Sc2TiAl6 (I41/amd), (105)-oriented surface / r2SCAN meta-GGA / specific surface energy: 1.46 J m⁻²
Lu2Sc3O7 (C2/m) / DFT (PBEsol) / elastic shear modulus: 103 GPa / elastic modulus: 263 GPa
Ba6Mo5O20(AsO4) (P-1) / r2SCAN meta-GGA (remark: the magnetic order is undecided) / maximum magnetic moment on an individual atom: 0.45 μ_B
LaTiTaO6 (P-31m) / G0W0 with the Bethe-Salpeter equation (from r2SCAN) / theoretical G0W0+BSE optical gap: 4.56 eV / G0W0-BSE energy of the first direct exciton: 4.61 eV / theoretical electron–hole binding energy counted in the optical gap E_opt: 0.60 eV
silver bismuth sulfide (R-3m) / r2SCAN+rVV10 / volume: 21.9 Å^3/atom; vs observed: AgBiS2 (P-3m1): volume = 22.79 Å³/atom (diffraction)
CuCd16Ge8Si8P31 (P1) / r2SCANh / mass per unit volume: 4.33 g/cm^3
ZrRhIr2PdAu (C2/m) / r2SCAN meta-GGA / B0: 224 GPa
Y4NiAu3Pb4 (P-43m), neutral Pb vacancy defect (Vac(Pb)) / r2SCAN meta-GGA / change in total supercell magnetisation on introducing a vacancy: 0.00 μ_B
Ta3WN4 (P-6m2) / DFT (PBEsol) / B0: 375 GPa
Ca4SnSe2S3 (R-3m) / r2SCAN meta-GGA / volume: 24.7 Å^3/atom
Si2H2S3 (Pnma) / HSE06+D3 / volume: 19.2 Å^3/atom
BaNb2MoO6 (Cmcm) / G₀W₀@r2SCAN (with r2SCAN's spin-orbit coupling added) / theoretical minimum direct band gap (G0W0+SOC): 2.01 eV / theoretical offset of the smallest direct gap above the band gap in G0W0 with SOC: 0.00 eV
germanium disulfide (Fdd2), substitutional Ga on the Ge site (Ga(Ge)) / derived from HSE06, and from the study of a defect (r2SCAN, against HSE06's band edges, with one trapped carrier's self-interaction removed) / depth of the dopant acceptor level from the nearest band edge: 1.15 eV
BiZn2Ta3O12 (P-421m) / r2SCAN meta-GGA / mass per unit volume: 8.40 g/cm^3 / decomposition energy ΔEd (compound minus competing phases): 49 meV atom⁻¹ / cohesive energy Ec: 5.85 eV/atom
MgCdS2 (Pna21) / r2SCAN+rVV10 / heat of formation: -1.22 eV/atom
Mg2NiRh (Fm-3m) / r2SCAN meta-GGA / mass per unit volume: 6.15 g/cm^3 / decomposition energy ΔEd (compound minus competing phases): 21 meV atom⁻¹ / cohesive energy Ec: 3.70 eV/atom / DOS(EF): 0.43 per eV per atom
Lu21In6HfN28 (R-3) / r2SCAN meta-GGA (remark: with spin-orbit coupling) / decomposition energy ΔEd (compound minus competing phases): 51 meV atom⁻¹
TiFe2Co2Ni (P4/nmm) / r2SCAN meta-GGA / volume: 12.1 Å^3/atom
Sr7Si21N32 (Pm) / r2SCAN meta-GGA / heat of formation: -1.35 eV/atom
Sr3Pd2B2ON2 (I4/mmm), (112)-oriented surface / r2SCAN+rVV10 / specific surface energy: 0.94 J m⁻²
HfNi3Cu2 (R3m) / r2SCAN meta-GGA / elastic shear modulus: 87 GPa / elastic modulus: 226 GPa
Cd2ZnBeTe4 (I-42m) / HSE06+D3 / theoretical minimum direct energy gap: 2.30 eV / mass per unit volume: 5.89 g/cm^3
Ca3ZnO (Pm-3m), (211)-oriented surface / DFT (PBEsol) / specific surface energy: 0.78 J m⁻²
LaCoAl (C2/m), (101)-oriented surface, spin-unpolarized / r2SCAN meta-GGA / specific surface energy: 0.96 J m⁻²